Calculated properties

According to DFT-LDA, CaMnSb₂ in P4/nmm has a largest spin moment on one atom of 3.479 μB.
According to HSE06 hybrid DFT, Sr₂Ag₂CoO₂Se₂ in I4/mmm has a largest spin moment on one atom of 2.644 μB. Experimentally, it has an ordered moment of 3.7 μB (for Co, 5 K, powder neutron diffraction).
At the r2SCAN meta-GGA level, Lu₂VNiO₆ in R3̄ shows a largest spin moment on one atom of 1.618 μB.
At the HSE06 hybrid DFT level, thallium manganese fluoride in Pm3̄m (uniaxial ε_[001] = +2%, ε⊥ = 0) shows a largest spin moment on one atom of 4.624 μB. In experiments on unstrained TlMnF3 (cubic perovskite, Pm-3m), the ordered moment is 4.9 μB (for Mn, 4.2 K, neutron diffraction).
According to DFT (PBEsol), Cs₂NaVClF₅ in I4mm (collinear AFM, moments changing sign from one (101) plane to the next) has a largest spin moment on one atom of 1.778 μB and an energy relative to the ferromagnetic start of -2.04 meV per V atom.
According to HSE06 hybrid DFT, copper metavanadate in P1̄ ([001] axis strained uniaxially by -1%) has a largest spin moment on one atom of 0.768 μB. Measurements on CuV2O6 (P-1) find an ordered moment of 0.72 μB (for Cu, assuming one of two possible magnetic structures, extrapolated to 0 K, by neutron diffraction, on a powder).
According to rev-vdW-DF2, SO₄ in C2/c has a largest spin moment on one atom of 0.440 μB.
According to HSE06 hybrid DFT, γ-nickel orthosilicate has a largest spin moment on one atom of 1.713 μB. As measured, Ni2SiO4 (Pnma) has an ordered moment of 2.08 μB (for Ni, the larger of two sites' moments, at 2 K, by neutron diffraction, on a powder).